Bi2O2Se (space group I4/mmm); PET-OMat-S (machine-learned potential); cell volume per atom: 19 Å3/atom; vs measured: volume = 18.49 Å³/atom (diffraction)
BaTe3Ti (space group P63/mmc); r²SCAN; cell volume per atom: 33 Å3/atom
ordered AlAs0.5Sb0.5 (space group Cm); r²SCAN; cell volume per atom: 26 Å3/atom
AgCuIn4 (space group I422); GGA-PBEsol; cell volume per atom: 20 Å3/atom